ordered In₀.₅Sc₀.₅N (R3m) / PET-OMat-S (machine-learned potential) / mean atomic volume: 15 Å³/atom
NiFe (P4mm) / r²SCAN / net magnetization: 1.8 μB/atom [experiment: Fe0.5Ni0.5 (alloy, Fm-3m): saturation moment per atom = 1.69 μB (experimental value quoted from Swartzendruber et al.)]